| formula | symmetry | system | functional | remark | result | measured |
|---|---|---|---|---|---|---|
| Ti3ZnCo2 | P4/mmm | - | DFT (r2SCAN) | - | formation enthalpy -0.25 eV per atom | - |
| Al3In2P4Sb | Cm | - | DFT (r2SCAN) | - | calculated minimum direct band gap 1.720 eV | - |
| CdCs2Te2 | Ibam | - | r²SCAN+D3(BJ)-ATM | - | average high-frequency dielectric constant 4.309; long-wavelength index of refraction (isotropic average) 2.076 | - |
| ZrBaN2 | I-42d | - | hybrid DFT (HSE06) | - | calculated energy gap 3.16 eV | ZrBaN2 (P4/nmm): band gap = 1.97 eV (polycrystal, optical absorption edge) |
| Cu2RhMg | I-4m2 | - | PET-OMAD-S (machine-learned potential) | - | atomic volume 13.1 Å³ per atom | - |
| FeCrB8 | P2/m | - | DFT (PBEsol) | - | density of states within about 0.4 eV of the Fermi energy 0.263 states/eV per atom; Voigt–Reuss–Hill shear modulus 245.7 GPa; Young's modulus E in the Hill approximation 573.7 GPa; highest Gamma-point phonon wavenumber of the calculated cell 962.4 cm-1; energy relative to the composition-weighted average of FeB4 and CrB4 in their Pnnm forms -4.366 meV per atom; Poisson's ratio (Voigt–Reuss–Hill average) 0.167 | - |
| In4Sb3Bi | P-43m | +4.5% (001) biaxial strain, out-of-plane dimension fixed | LDA+SOC | without LO-TO splitting | highest phonon wavenumber at q = 0 (without LO–TO splitting) 151 cm-1 | - |
| Rb2SCl6 | Fm-3m | -0.5% [111] uniaxial strain | DFT (r2SCAN) | - | strain energy 0.058 meV per atom; uniaxial stress (tension positive) -0.135 GPa | - |